{"formula": "As2SeS2", "sg": "P21/c", "case": "start: r²SCAN", "xc": "G₀W₀@r2SCAN", "least direct gap by G0W0 from r2SCAN [eV]": 2.14, "excess of the least direct gap over the band gap by G0W0 from r2SCAN [eV]": 0.13}
{"formula": "CsHf2Cl9", "sg": "P2/c", "xc": "G₀W₀@r2SCAN", "least direct gap by G0W0 from r2SCAN [eV]": 6.83, "excess of the least direct gap over the band gap by G0W0 from r2SCAN [eV]": 0.06}
{"formula": "Ga4TiO8", "sg": "C2/m", "case": "start: r²SCAN", "xc": "G₀W₀@r2SCAN", "least direct gap by G0W0 from r2SCAN [eV]": 4.88, "excess of the least direct gap over the band gap by G0W0 from r2SCAN [eV]": 0.02}
{"formula": "Al2Si2O7", "sg": "C2/c", "case": "start: r²SCAN", "xc": "G₀W₀@r2SCAN", "least direct gap by G0W0 from r2SCAN [eV]": 8.87, "excess of the least direct gap over the band gap by G0W0 from r2SCAN [eV]": 0.00}
{"formula": "tetragonal scheelite bismuth vanadate", "case": "start: r²SCAN", "xc": "G₀W₀@r2SCAN", "least direct gap by G0W0 from r2SCAN [eV]": 3.57, "excess of the least direct gap over the band gap by G0W0 from r2SCAN [eV]": 0.07}
{"formula": "Ba2Si5N8", "sg": "Pmn21", "case": "start: r²SCAN", "measured": "band gap = 4.43 eV (orthorhombic, powder, diffuse reflection spectroscopy)", "xc": "G₀W₀@r2SCAN", "least direct gap by G0W0 from r2SCAN [eV]": 4.69, "excess of the least direct gap over the band gap by G0W0 from r2SCAN [eV]": 0.00}
{"formula": "monoclinic perovskite bismuth scandate", "case": "start: r²SCAN", "xc": "G₀W₀@r2SCAN", "least direct gap by G0W0 from r2SCAN [eV]": 4.40, "excess of the least direct gap over the band gap by G0W0 from r2SCAN [eV]": 0.17}
{"formula": "K2SrCdSb2", "sg": "Pmc2_1", "case": "start: r²SCAN", "xc": "G₀W₀@r2SCAN", "least direct gap by G0W0 from r2SCAN [eV]": 1.06, "excess of the least direct gap over the band gap by G0W0 from r2SCAN [eV]": 0.00}
{"formula": "Lu3SbO7", "sg": "Cmcm", "case": "start: r²SCAN", "xc": "G₀W₀@r2SCAN", "least direct gap by G0W0 from r2SCAN [eV]": 5.55, "excess of the least direct gap over the band gap by G0W0 from r2SCAN [eV]": 0.41}
{"formula": "Lu2ZrO5", "sg": "Cmcm", "case": "start: r²SCAN", "xc": "G₀W₀@r2SCAN", "least direct gap by G0W0 from r2SCAN [eV]": 6.47, "excess of the least direct gap over the band gap by G0W0 from r2SCAN [eV]": 0.24}
{"formula": "SrTiN2", "sg": "P4/nmm", "case": "start: r²SCAN", "measured": "band gap = 1.63 eV (polycrystal, optical absorption edge)", "xc": "G₀W₀@r2SCAN", "least direct gap by G0W0 from r2SCAN [eV]": 2.09, "excess of the least direct gap over the band gap by G0W0 from r2SCAN [eV]": 0.02}
{"formula": "lead pyrophosphate (Pb2P2O7)", "sg": "P-1", "case": "start: r²SCAN", "xc": "G₀W₀@r2SCAN", "least direct gap by G0W0 from r2SCAN [eV]": 6.08, "excess of the least direct gap over the band gap by G0W0 from r2SCAN [eV]": 0.10}
{"formula": "orthorhombic MgSiN2", "sg": "Pna21", "case": "start: r²SCAN", "measured": "MgSiN2 (Pna21): smallest direct gap = 6.35 eV (film, optical transmittance)", "xc": "G₀W₀@r2SCAN", "least direct gap by G0W0 from r2SCAN [eV]": 6.73, "excess of the least direct gap over the band gap by G0W0 from r2SCAN [eV]": 0.45}
{"formula": "Al2BiSb", "sg": "I-42d", "case": "start: r²SCAN", "xc": "G₀W₀@r2SCAN", "least direct gap by G0W0 from r2SCAN [eV]": 1.70, "excess of the least direct gap over the band gap by G0W0 from r2SCAN [eV]": 0.02}
{"formula": "brownmillerite-type Sr2In2O5", "case": "start: r²SCAN", "xc": "G₀W₀@r2SCAN", "least direct gap by G0W0 from r2SCAN [eV]": 2.90, "excess of the least direct gap over the band gap by G0W0 from r2SCAN [eV]": 0.00}
{"formula": "GaAlSb2", "sg": "R3m", "case": "start: r²SCAN", "xc": "G₀W₀@r2SCAN", "least direct gap by G0W0 from r2SCAN [eV]": 1.36, "excess of the least direct gap over the band gap by G0W0 from r2SCAN [eV]": 0.00}
{"formula": "SmHfF7", "sg": "P21/c", "xc": "G₀W₀@r2SCAN", "remark": "4f levels left out", "least direct gap by G0W0 from r2SCAN [eV]": 11.80, "excess of the least direct gap over the band gap by G0W0 from r2SCAN [eV]": 0.00}
{"formula": "HgGa4Sb4Te", "sg": "R3m", "case": "start: r²SCAN", "xc": "G₀W₀@r2SCAN", "least direct gap by G0W0 from r2SCAN [eV]": 0.46, "excess of the least direct gap over the band gap by G0W0 from r2SCAN [eV]": 0.00}
{"formula": "antifluorite Mg2Ge", "sg": "Fm-3m", "case": "start: r²SCAN", "measured": "smallest direct gap = 1.64 eV", "xc": "G₀W₀@r2SCAN", "least direct gap by G0W0 from r2SCAN [eV]": 1.93, "excess of the least direct gap over the band gap by G0W0 from r2SCAN [eV]": 1.18}
{"formula": "Li2ZnSnS4", "sg": "Pc", "case": "start: r²SCAN", "measured": "band gap = 2.87 eV (powder, diffuse reflectance)", "xc": "G₀W₀@r2SCAN", "least direct gap by G0W0 from r2SCAN [eV]": 3.97, "excess of the least direct gap over the band gap by G0W0 from r2SCAN [eV]": 0.00}
{"formula": "Zn3SeS2", "sg": "Cc", "case": "start: r²SCAN", "xc": "G₀W₀@r2SCAN", "least direct gap by G0W0 from r2SCAN [eV]": 3.37, "excess of the least direct gap over the band gap by G0W0 from r2SCAN [eV]": 0.00}
{"formula": "Rb2Pd3PtO6", "sg": "R-3m", "xc": "G₀W₀@r2SCAN", "least direct gap by G0W0 from r2SCAN [eV]": 2.85, "excess of the least direct gap over the band gap by G0W0 from r2SCAN [eV]": 0.25}
{"formula": "Ruddlesden–Popper Ba3Zr2O7", "case": "start: r²SCAN", "xc": "G₀W₀@r2SCAN", "least direct gap by G0W0 from r2SCAN [eV]": 5.41, "excess of the least direct gap over the band gap by G0W0 from r2SCAN [eV]": 0.21}
{"formula": "InAl2N3", "sg": "Cmc21", "case": "start: r²SCAN", "xc": "G₀W₀@r2SCAN", "least direct gap by G0W0 from r2SCAN [eV]": 3.96, "excess of the least direct gap over the band gap by G0W0 from r2SCAN [eV]": 0.00}
{"formula": "rock-salt lead telluride", "sg": "Fm-3m", "case": "start: r²SCAN", "measured": "smallest direct gap = 0.32 eV (rocksalt, 300 K)", "xc": "G₀W₀@r2SCAN", "least direct gap by G0W0 from r2SCAN [eV]": 1.26, "excess of the least direct gap over the band gap by G0W0 from r2SCAN [eV]": 0.00}
{"formula": "KLiO", "sg": "Cmce", "case": "start: r²SCAN", "xc": "G₀W₀@r2SCAN", "least direct gap by G0W0 from r2SCAN [eV]": 5.20, "excess of the least direct gap over the band gap by G0W0 from r2SCAN [eV]": 0.00}
{"formula": "thallium bismuth telluride (TlBiTe2)", "sg": "R-3m", "case": "start: r²SCAN", "xc": "G₀W₀@r2SCAN", "least direct gap by G0W0 from r2SCAN [eV]": 0.88, "excess of the least direct gap over the band gap by G0W0 from r2SCAN [eV]": 0.00}
{"formula": "Na2ZrSe3", "sg": "C2/m", "case": "start: r²SCAN", "xc": "G₀W₀@r2SCAN", "least direct gap by G0W0 from r2SCAN [eV]": 2.73, "excess of the least direct gap over the band gap by G0W0 from r2SCAN [eV]": 0.16}
{"formula": "yttrium gallium garnet (Y3Ga5O12)", "sg": "Ia-3d", "case": "start: r²SCAN", "measured": "optical gap = 5.5 eV (295 K, absorption onset)", "xc": "G₀W₀@r2SCAN", "least direct gap by G0W0 from r2SCAN [eV]": 6.05, "excess of the least direct gap over the band gap by G0W0 from r2SCAN [eV]": 0.00}
{"formula": "wurtzite-derived Zn3MoN4", "case": "start: r²SCAN", "xc": "G₀W₀@r2SCAN", "least direct gap by G0W0 from r2SCAN [eV]": 3.57, "excess of the least direct gap over the band gap by G0W0 from r2SCAN [eV]": 0.24}
{"formula": "bixbyite indium oxide", "sg": "Ia-3", "case": "start: r²SCAN", "measured": "optical gap = 3.75 eV (undoped)", "xc": "G₀W₀@r2SCAN", "least direct gap by G0W0 from r2SCAN [eV]": 2.90, "excess of the least direct gap over the band gap by G0W0 from r2SCAN [eV]": 0.00}
{"formula": "Li2BaSnTe4", "sg": "I-42m", "case": "start: r²SCAN", "xc": "G₀W₀@r2SCAN", "least direct gap by G0W0 from r2SCAN [eV]": 1.61, "excess of the least direct gap over the band gap by G0W0 from r2SCAN [eV]": 0.00}